Calculated properties

* hexagonal lanthanum bromide, structure relaxed with r2SCAN+rVV10: PBE0 computed Eg 5.37 eV [lab value: band gap = 5.9 eV]
* K2NiF4-type Ba₂S₄Zr: vdW-DF2 computed Eg 0.82 eV
* tetragonal GdRh₂Si₂ (space group I4/mmm, tetragonal): HSE06+D3 a-axis lattice constant 3.985 Å, cell parameter along the c axis 9.833 Å [lab value: a = 4.042, c = 9.986 Å (ThCr2Si2-type tetragonal, powder X-ray diffraction)]
* titanite-type CaSi2O5 (space group C2/c): r2SCAN+rVV10 volume 10.0 Å³ per atom [lab value: volume = 10.00 Å³/atom (diffraction)]